The (11-20) facet of Ga3PAs2 (space group No. 156) (5.9 Å thick film) was studied in PBE0@PBE, where its calculated band gap equals 1.53 eV. Within revPBE, the (0001) facet of Ge (germanium) (space group No. 194) (5.0 Å thick film) is found to have a density of states within about 0.2 eV of the Fermi level of 0.311 states/eV per atom. A sheet of HfSSe was studied in DFT-PBE, where its ionization potential equals 5.71 eV. Within PET-OMAD-S (machine-learned potential), ZrTiNbN3 (space group No. 44) is found to have a volume of 10.6 Å³ per atom. Experimentally, Ba2PbO4 (I4/mmm) has a band gap of 1.45 eV (powder, diffuse reflectance). Within DFT-PBE, Ruddlesden-Popper barium orthoplumbate (space group No. 139) is found to have a calculated band gap of 1.21 eV. Within DFT-PBE, GaP (gallium monophosphide) (space group No. 160) (with +1.6% equibiaxial strain applied parallel to (111)) is found to have a lattice constant a of 3.954 Å and a lattice constant c of 9.472 Å. In the lab, undoped BiB3O6 (C2) shows a band gap of 4.55 eV (single crystal). Within PBEsol0, a neutral O vacancy (site 2 of 3) in α-BiB3O6 (space group C2) (30-atom cell) is found to have a calculated widest gap near the Fermi level of 4.556 eV and a calculated gap between filled and empty levels of 4.556 eV. A (10-10)-oriented slab of GaAs (gallium monoarsenide) (t ≈ 10 Å, outermost As atoms replaced with N) was studied in DFT (LDA) (remark: doubtful: the gap is so narrow that the bands may be crossed or inverted), where its calculated band gap equals 0.11 eV. Within WC, the (111) facet of RhAl3 (space group No. 221) (8.9 Å thick film) is found to have a work function of 4.41 eV. FeNbSe4 (space group No. 8) was studied in PBE+D3(BJ), where its formation energy equals -0.57 eV per atom. Within PET-MAD-S 1.6 (machine-learned potential), the (100) facet of RuPdGeSi (space group No. 4) (14.4 Å thick film) is found to have a surface energy of 1.52 J/m². ordered SnS1.75Se0.25 (space group No. 6) was studied in optB88-vdW, where its hole mass (harmonic mean over directions) equals 0.735 m_e.